Computed values

CdHgZn3S5 (R3m) (-0.8% biaxial strain in the (0001) plane) was studied in MS2, where its computed VBM–CBM gap equals 1.02 eV.

Na2LiScF6 (Fm-3m) was studied in r2SCANh, where its computed VBM–CBM gap equals 8.13 eV.

Within PBE, Sr₃ZrMoO₇ (I4mm) (with the lattice vectors of Sr₃TiMoO₇) is found to have a computed VBM–CBM gap of 0.00 eV.

Hf₃NbO₈ (Pmm2) (uniaxial strain ∥ [001]: -2.25%, transverse dimensions constant) was studied in optB88-vdW, where its computed VBM–CBM gap equals 0.00 eV.

Mn₂AlSb (P2₁) (under biaxial strain of +1.6% in the (100) plane) was studied in LDA, where its computed VBM–CBM gap equals 0.00 eV.

Within HSE06@PBE, wurtzite BeS is found to have a computed VBM–CBM gap of 4.59 eV. Experimentally, BeS (F-43m) has a band gap of 5.5 eV.

Within LDA, MnAlO3 (P-1) is found to have a computed VBM–CBM gap of 1.16 eV.

SnSi₄C (Cm) was studied in PBEsol, where its computed VBM–CBM gap equals 0.00 eV.

Within r2SCANh, ordered Ge₀.₈₇₅Si₀.₁₂₅ (Pmn2₁) is found to have a computed VBM–CBM gap of 0.71 eV.

Within HSE06@PBE, ordered Ge₁.₅Si₁.₅N₄ (R3) is found to have a computed VBM–CBM gap of 4.61 eV.

Within WC, HfGeSi₂O₈ (I-4m2) (with the lattice vectors of HfZrSi₂O₈) is found to have a computed VBM–CBM gap of 0.85 eV.

LiMoN₂ (R-3m) was studied in LAK, where its computed VBM–CBM gap equals 0.00 eV.

CdPbSeTe (P3m1) was studied in PBE, where its computed VBM–CBM gap equals 0.79 eV.

InMnF3 (R3m) was studied in PBE, where its computed VBM–CBM gap equals 1.48 eV.

Cu₂AlGaO₄ (Imm2) (under biaxial strain of -1% in the (001) plane) was studied in r2SCAN+D4, where its computed VBM–CBM gap equals 1.90 eV. Experimentally, unstrained CuAl0.5Ga0.5O2 (alloy, R-3m) has a band gap of 2.84 eV (optical absorption).

Within AM05, CdS (P6₃mc) (pressurized to 3 GPa) is found to have a computed VBM–CBM gap of 1.15 eV. Measurements on CdS (wurtzite, zincblende) at ambient pressure find a band gap of 2.42 eV (300 K, direct).

Sr4As2O (I4/mmm) (+3% uniaxial strain along [110], other dimensions held) was studied in PBEsol, where its computed VBM–CBM gap equals 1.04 eV.

alpha-quartz SiO2 (P3121) (-3% biaxial strain in the (0001) plane, other dimensions held) was studied in HSE06@PBE, where its computed VBM–CBM gap equals 7.88 eV. Measurements on unstrained SiO2 (α-quartz, P3121) find a band gap of 8.9 eV.

Within HSE06@PBE, o-HfO₂ (Pca2₁) ([100] axis strained uniaxially by +2.4%) is found to have a computed VBM–CBM gap of 6.29 eV. Experimentally, unstrained HfO2 (amorphous) has a band gap of 5.7 eV (electron energy loss spectroscopy).

Within HSE06@PBE, Ruddlesden-Popper Sr₂SnO₄ (I4/mmm) (+2% biaxial strain parallel to (001), zero out-of-plane strain) is found to have a computed VBM–CBM gap of 4.12 eV. In the lab, unstrained Sr2SnO4 (Cmce) shows an optical gap of 4.6 eV (roughly, at an unstated temperature, by optical absorption).

Within PBE, HfZrSe4 (I-4m2) (at 3 GPa) is found to have a computed VBM–CBM gap of 0.00 eV.

Ta4SnSe10 (R3m) (+2.4% biaxial strain in the (0001) plane) was studied in LDA, where its computed VBM–CBM gap equals 0.00 eV.

Within LDA, hexagonal NiSe (under biaxial strain of -2% in the (11-20) plane) is found to have a computed VBM–CBM gap of 0.00 eV.

ZrGeSiO₆ (P2) was studied in HSE06@PBE, where its computed VBM–CBM gap equals 6.39 eV.